Simulation summary

vdW-DF2 gives Cr2GeC MAX phase (P63/mmc) a V/N of 12.2 Å³/atom. Experimentally, SnS2 (P-3m1) has a highest zone-centre phonon of 339 cm⁻¹ (single crystal, room-temperature far-infrared reflectivity). MS2 predicts that 2H-SnS2 (P-3m1) (remark: without LO-TO splitting) has a highest optical phonon frequency at Γ of 348 cm^-1. r²SCANh gives klockmannite CuSe (P63/mmc) a computed band gap of 0.00 eV. rVV10 predicts that CsBi₄Te₆ (cesium bismuth telluride) (C2/m) has a formation energy of -0.37 eV/atom. In experiments on ZnSO4·7H2O (P212121), the formation enthalpy is -3077 kJ/mol for ZnSO4(H2O)7 (orthorhombic). revTPSS predicts that ZnSO₄·7H₂O (P2₁2₁2₁) has a formation energy of -0.98 eV/atom. Experimentally, Ca2N (R-3m) has a = 3.638 Å (anti-CdCl2 type). SCAN predicts that Ca₂N (dicalcium nitride) (R3̄m) has a unit-cell parameter a of 3.583 Å and a cell parameter along the c axis of 19.222 Å. In the lab, RbTiO(PO4) (Pna21) shows a = 12.995, b = 6.518, c = 10.582 Å (diffraction, on the paper's own axes). PBE0 gives RbTiO(PO₄) (rubidium titanyl phosphate) (Pna2₁) a unit-cell parameter a of 12.985 Å, a b lattice parameter of 6.520 Å and a cell parameter along the c axis of 10.547 Å. PET-MAD (a learned potential that was trained on r²SCAN), at its own relaxed structure and not DFT's gives LuIr2 (Fd-3m) a formation energy of -0.85 eV/atom. When AlCe3 (P63/mmc) is measured, the volume is 29.27 Å³/atom (diffraction). LAK gives hexagonal AlCe₃ a V/N of 30.3 Å³/atom. revPBE+D3 predicts that CrPdO₂ delafossite has an isotropic shear modulus of 64.0 GPa, an E (polycrystalline average) of 171 GPa, a ν_iso of 0.336, a second-order elastic constant C11 of 220 GPa, a second-order elastic constant C12 of 95.9 GPa and a second-order elastic constant C13 of 140 GPa. Measurements on SnGaKSe4 (γ, cubic, Pa-3) find a band gap of 2.1 eV. B3LYP gives SnGaKSe₄ (I222) (structure from r2SCAN with the rVV10 vdW correction) a computed band gap of 2.89 eV. As measured, Cs3Sb2Br9 (P-3m1) has an optical gap of 2.5 eV (layered vacancy-ordered perovskite, powder, UV-vis reflectance). PBEsol with ACBN0's U's gives Cs₃Sb₂Br₉ (cesium antimony bromide) (P3̄m1) (structure from r2SCAN with the rVV10 vdW correction) a computed band gap of 2.41 eV.